First-principles data

At the DFT (r2SCAN) level, wurtzite BeTe shows a volume of 22.7 Å³ per atom. At the DFT (r2SCAN) level, In3P2Sb (Imm2) shows a directional harmonic mean hole mass ⟨1/mh*⟩⁻¹ of 0.094 m_e. Experimentally, MoC (P-6m2) has a = 2.9, c = 2.82 Å (γ, WC type, phase in sintered diamond-Mo composite, X-ray diffraction) and a density of 8.7 g/cm³ (γ, hexagonal). At the DFT-PBEsol level, γ-MoC (P-6m2, No. 187) shows a lattice constant a of 2.893 Å, a unit-cell parameter c of 2.807 Å, a ρ_calc of 8.809 g/cc, an average nearest-neighbor distance ⟨dNN⟩ of 2.182 Å, a min. Mo–1NN distance of 2.182 Å and a longest Mo–neighbour distance in the first coordination sphere of 2.182 Å. As measured, unstrained ZnS (P63mc) has a hole mass of 1.4 m_e (along c, top). At the DFT (LDA) level, wurtzite ZnS (P63mc) (-3% biaxial strain in the (11-20) plane) shows a directional harmonic mean hole mass ⟨1/mh*⟩⁻¹ of 0.432 m_e. As measured, Zr2Ni (I4/mcm) has a formation enthalpy of -93.5 kJ/mol, or -0.323 eV per atom (by direct synthesis calorimetry). At the DFT-PBE level, Zr2Ni (I4/mcm, No. 140) shows a ΔHf of -0.34 eV/atom. At the DFT-PBEsol level, AlBN2 (P-4m2, No. 115) shows a volume of 8.1 Å³ per atom. As measured, LiCoO2 (R-3m) has a volume of 8.04 Å³/atom (298 K, diffraction). At the DFT-PBE level, layered LiCoO2 (R-3m, No. 166) shows a volume of 8.3 Å³ per atom. At the rev-vdW-DF2 level, ZrTaNb2N4 (P-6m2, No. 187) shows an average DOS within approximately ±0.2 eV of the Fermi level of 0.214 states/eV per atom. At the WC level, BaAgTeF (P4/nmm, No. 129) shows a directional harmonic mean hole mass ⟨1/mh*⟩⁻¹ of 0.448 m_e. At the SevenNet-l3i5 (machine-learned potential) level, TiAl3-type TaNi3 shows a ΔHf of -0.38 eV/atom. At the DFT-PBEsol level, GaAlP2 (P-4m2) shows an elastic stiffness constant C33 of 131.7 GPa, an elastic stiffness constant C44 of 62.85 GPa, a Poisson's ratio (Voigt–Reuss–Hill average) of 0.261, a HV (empirical estimate) of 7.423 GPa, a longitudinal sound speed in the polycrystalline material of 6.834 km s⁻¹ and a polycrystalline transverse sound velocity of 3.888 km s⁻¹. At the DFT-PBE level, TiCoCuAl (P4mm) shows an average DOS within approximately ±0.2 eV of the Fermi level of 0.729 states/eV per atom and an average Fermi velocity of 2.803 10⁵ m/s. According to DFT (r2SCAN), ZrTa3C4 (Pmmm) has an average DOS within approximately ±0.2 eV of the Fermi level of 0.306 states/eV per atom. According to DFT (r2SCAN), HfNbB2 (R-3m) has a bulk modulus of 206 GPa. At the SevenNet-0 (machine-learned potential) level, LiZnSb (P4/nmm, No. 129) shows an elastic stiffness constant C44 of 7.79 GPa, a Poisson's ratio (Voigt–Reuss–Hill average) of 0.400, a longitudinal sound speed in the polycrystalline material of 2.947 km s⁻¹, a polycrystalline transverse sound velocity of 1.204 km s⁻¹ and a Debye temperature ΘD from the average sound velocity of 145.8 K. According to DFT-PBEsol, Al2BP3 (P3m1) (-1.6% biaxial strain in the (0001) plane) has a lattice constant a of 3.577 Å, a unit-cell parameter c of 9.202 Å, a ρ_calc of 2.569 g/cc, an average nearest-neighbor distance ⟨dNN⟩ of 2.153 Å, a min. B–1NN distance of 1.967 Å and a longest B–neighbour distance in the first coordination sphere of 2.151 Å. According to DFT (LDA), TiSiC2 (R3m) (remark: doubtful: it includes the strain energy of another functional's geometry) has a ΔHf of -0.09 eV/atom. At the DFT (r2SCAN) level, Li3In2 (R-3m, No. 166) shows a ρ(300 K) of 11.9 μΩ-cm. According to DFT (r2SCAN), HfTiO4 (I41/amd) has a volume of 12.1 Å³ per atom. According to rev-vdW-DF2, Ga2AlBN4 (P-42m) has a volume of 9.7 Å³ per atom. According to EAM (force field), WMo2Pt (P4/mmm, No. 123) has a bulk modulus of 148 GPa. At the DFT-PBEsol level, layered alpha-LiAlO2 (-4.5% [0001] uniaxial strain, lateral dimensions fixed) (remark: without LO-TO splitting) shows a highest optical phonon frequency at Γ of 724 cm^-1. At the DFT-PBE level, ordered Cs0.75Na0.25F (Pm-3m, No. 221) (remark: doubtful) shows a directional harmonic mean hole mass ⟨1/mh*⟩⁻¹ of 1.855 m_e. According to DFT-PBEsol, A15 V3Co (remark: doubtful) has an average DOS within approximately ±0.2 eV of the Fermi level of 0.751 states/eV per atom.